First-principles data

According to hybrid DFT (HSE06), In2AlAsSe3 in Cm, monoclinic has a calculated band-gap energy of 1.4 eV.

At the hybrid DFT (HSE06) level, TlIBr in I4/mmm, tetragonal shows a calculated band-gap energy of 2.3 eV.

At the hybrid DFT (HSE06) level, Gd2SiO5 in P21/c, monoclinic shows a calculated band-gap energy of 6.5 eV. When it is measured, the band gap is 5.95 eV (monoclinic, single crystal).

According to hybrid DFT (HSE06), Ag2CuSbSe4 in I-4 has a calculated band-gap energy of 0.3 eV.

According to hybrid DFT (HSE06), Cu2S in P43212 has a calculated band-gap energy of 1.8 eV. In experiments on Cu2S (chalcocite, P21/c), the band gap is 1.2 eV (direct).

According to HSEsol, MgCdZn2Te4 in I-42m, tetragonal has a calculated band-gap energy of 2.2 eV.

According to DFT (r2SCAN), Na5ReO6 in C2/m has a calculated band-gap energy of 2.7 eV.

At the hybrid DFT (HSE06) level, Zr3TiGe4O12 in Pm, monoclinic shows a calculated band-gap energy of 3.8 eV.

According to hybrid DFT (HSE06), Ba3Ir(CN)3 in P63/m, hexagonal has a calculated band-gap energy of 1.1 eV.

At the G0W0 with spin-orbit coupling level, orthorhombic MgGeN2 in Pna21 shows a calculated band-gap energy of 4.6 eV. As measured, MgGeN2 (Pna21) has a band gap of 4.28 eV (film, optical transmittance).

At the hybrid DFT (HSE06) level, chalcopyrite CuGaSe2 shows a calculated band-gap energy of 1.4 eV. As measured, it has a band gap of 1.68 eV (chalcopyrite).

According to DFT (r2SCAN), AgMg2GaS4 in I-42m, tetragonal has a calculated band-gap energy of 2.6 eV.

According to r2SCAN+rVV10, Cd2AsBr in I-42d, tetragonal has a calculated band-gap energy of 0.9 eV.

At the DD-RSH-CAM with spin-orbit coupling level, trirutile ZnSb2O6 shows a calculated band-gap energy of 4.2 eV. Experimentally, it has a band gap of 3.35 eV (powder, UV-vis diffuse reflectance).

According to r2SCAN+rVV10, Be2Si2As3P in C2, monoclinic has a calculated band-gap energy of 1.2 eV.

According to hybrid DFT (HSE06), Ge2Te3 in C2/c has a calculated band-gap energy of 1.5 eV.

At the hybrid DFT (HSE06) level, weberite-type Y3TaO7 in C2221, orthorhombic shows a calculated band-gap energy of 5.2 eV.

At the r2SCAN+rVV10 level, HfBi2 in Pnnm, orthorhombic shows a calculated band-gap energy of 0.0 eV.

At the rev-vdW-DF2 level, Ba4GaO in P21/m shows a calculated band-gap energy of 0.0 eV.

At the G0W0 with spin-orbit coupling level, Li2HfO3 in Cmmm shows a calculated band-gap energy of 6.6 eV.

According to hybrid DFT (HSE06), Mg3MoN4 in Pmn21 has a calculated band-gap energy of 4.3 eV.

According to hybrid DFT (HSE06), MnAs2Se4 in C2/m, monoclinic has a calculated band-gap energy of 1.2 eV.

According to r2SCAN+rVV10, hexagonal Ta2N in P-31m, trigonal has a calculated band-gap energy of 0.0 eV. In the lab, Ta2N (phase not stated) shows a band gap of 0 eV (metallic, no gap).

According to DFT-PBEsol, V6SiC3 in P21/m, monoclinic has a calculated band-gap energy of 0.0 eV.

At the hybrid DFT (HSE06) level, KAuSe2 in P4/mbm, tetragonal shows a calculated band-gap energy of 1.7 eV.

According to DFT (r2SCAN), Sc4TaRu5 in R-3m has a calculated band-gap energy of 0.0 eV.

According to DFT (r2SCAN), AlTiN2 in P4/mmm, tetragonal has a calculated band-gap energy of 0.0 eV.

According to DFT (r2SCAN), Ag6In in R-3 has a calculated band-gap energy of 0.0 eV.

At the hybrid DFT (HSE06) level, HgGeTeO6 in P312, trigonal shows a calculated band-gap energy of 2.4 eV.

At the r2SCAN+rVV10 level, YSc3S6 in R-3, rhombohedral shows a calculated band-gap energy of 2.2 eV.

At the r2SCAN+rVV10 level, AgHg2BSe4 in I-4, tetragonal (remark: without spin-orbit coupling) shows a calculated band-gap energy of 0.1 eV.

According to r2SCAN+U+rVV10, V3Si2O8 in Cmce, orthorhombic has a calculated band-gap energy of 0.7 eV.